Calculated properties

We ran r2SCAN meta-GGA on Ta<sub>3</sub>Cr<sub>8</sub>Al (space group P3m1, trigonal) and found that its mean atomic volume is 13.4 Å³ per atom.
When KNbS<sub>2</sub> (space group P2<sub>1</sub>/m, monoclinic) is calculated with r2SCAN meta-GGA, the mean atomic volume is 20.6 Å³ per atom. Experiment gives KNbS2 (P63/mmc) a volume of 19.65 Å³/atom (diffraction).
When AlHf<sub>2</sub>TaO<sub>8</sub> (space group I-42m, tetragonal) is calculated with DFT (PBEsol), the mean atomic volume is 10.3 Å³ per atom.
We ran r2SCAN meta-GGA on Hf2InC (space group R-3m) and found that its mean atomic volume is 17.6 Å³ per atom.
We ran r2SCAN+rVV10 on Sn<sub>17</sub>Te<sub>7</sub>S<sub>24</sub>Cl<sub>20</sub> (space group P1, triclinic) and found that its mean atomic volume is 28.1 Å³ per atom.
When ordered Sb<sub>2</sub>Se<sub>1.5</sub>S<sub>1.5</sub> (space group P2<sub>1</sub>/m, monoclinic) is calculated with r2SCAN+rVV10, the mean atomic volume is 26.4 Å³ per atom.
When NaLiYScSeS<sub>3</sub> (space group R-3m, rhombohedral) is calculated with r2SCAN meta-GGA, the mean atomic volume is 20.9 Å³ per atom.
We ran r2SCAN meta-GGA on MgBe<sub>3</sub>B<sub>2</sub>N<sub>2</sub> (space group R3m, rhombohedral) and found that its mean atomic volume is 7.8 Å³ per atom.
When β-TaON (space group P21/c) is calculated with r2SCAN meta-GGA, the mean atomic volume is 10.7 Å³ per atom. Experimentally, it has a volume of 10.66 Å³/atom (diffraction).
We ran r2SCAN meta-GGA on YTh3C2As2 (space group R-3m) and found that its mean atomic volume is 22.5 Å³ per atom.
We ran r2SCANh on LiVO3 (space group R3c) and found that its mean atomic volume is 9.3 Å³ per atom.
We ran r2SCAN meta-GGA on PmCu<sub>2</sub>BS<sub>4</sub> (space group P3<sub>1</sub>21, trigonal) and found that its mean atomic volume is 17.3 Å³ per atom.
When ordered MgHf<sub>0.5</sub>Zr<sub>1.5</sub>N<sub>3</sub> (space group C2, monoclinic) is calculated with DFT (PBEsol), the mean atomic volume is 11.3 Å³ per atom.
When Ga3Mo4Se11 (space group P321) is calculated with HSEsol, the mean atomic volume is 22.8 Å³ per atom.
We ran r2SCAN meta-GGA on Hf<sub>2</sub>S (space group P-3m1, trigonal) (spin polarization neglected) and found that its mean atomic volume is 19.3 Å³ per atom.
When LiPd<sub>3</sub>H<sub>4</sub> (space group Cccm, orthorhombic) is calculated with r2SCAN meta-GGA, the mean atomic volume is 8.5 Å³ per atom.
When PdPt2Te3 (space group P63/mmc) is calculated with r2SCAN+rVV10, the mean atomic volume is 21.6 Å³ per atom.
We ran r2SCAN meta-GGA on Al<sub>4</sub>Si<sub>2</sub>C<sub>5</sub> (space group R-3m, rhombohedral) and found that its mean atomic volume is 11.0 Å³ per atom.
We ran HSEsol on Cd<sub>2</sub>ZnGaSi<sub>2</sub>As<sub>5</sub>S (space group P1, triclinic) and found that its mean atomic volume is 22.6 Å³ per atom.
When MgBe<sub>2</sub>S<sub>3</sub> (space group Cmc2<sub>1</sub>, orthorhombic) is calculated with r2SCAN+rVV10, the mean atomic volume is 16.7 Å³ per atom.
When Sr<sub>7</sub>Ga<sub>4</sub>Al<sub>6</sub>Ge<sub>36</sub> (space group P23, cubic) is calculated with r2SCAN meta-GGA, the mean atomic volume is 23.2 Å³ per atom.
When Mn<sub>3</sub>Fe<sub>2</sub>As<sub>2</sub>S (space group I4/mmm, tetragonal) is calculated with r2SCAN meta-GGA, the mean atomic volume is 15.5 Å³ per atom.
When CsHf<sub>2</sub>Zr<sub>4</sub>As<sub>3</sub>Te<sub>6</sub> (space group C2/m, monoclinic) is calculated with r2SCAN meta-GGA, the mean atomic volume is 32.4 Å³ per atom.
We ran r2SCAN+U on Pb2CuGaO4 (space group P21/c) and found that its mean atomic volume is 15.5 Å³ per atom.
We ran r2SCAN+rVV10 on ZnHf<sub>4</sub>Se<sub>8</sub> (space group Pmma, orthorhombic) and found that its mean atomic volume is 23.9 Å³ per atom.
When Nb<sub>5</sub>MoB<sub>12</sub> (space group P6/mmm, hexagonal) is calculated with r2SCAN meta-GGA, the mean atomic volume is 9.2 Å³ per atom.
When ordered CdSn<sub>0.5</sub>Si<sub>0.5</sub>As<sub>2</sub> (space group I-4, tetragonal) is calculated with r2SCAN+rVV10, the mean atomic volume is 25.8 Å³ per atom.
We ran r2SCAN meta-GGA on MgTi<sub>4</sub>N<sub>4</sub> (space group I4/m, tetragonal) and found that its mean atomic volume is 10.7 Å³ per atom.
When La<sub>2</sub>SnO (space group P4/nmm, tetragonal) is calculated with r2SCAN meta-GGA, the mean atomic volume is 26.7 Å³ per atom.
We ran r2SCAN meta-GGA on YSc<sub>2</sub>Au<sub>6</sub> (space group Immm, orthorhombic) and found that its mean atomic volume is 19.2 Å³ per atom.
We ran HSE06+D3 on CuZnAuSiTe<sub>4</sub> (space group I-4, tetragonal) and found that its mean atomic volume is 26.7 Å³ per atom.
When BiZr2O2 (space group I4/mmm) is calculated with r2SCAN meta-GGA, the mean atomic volume is 16.3 Å³ per atom.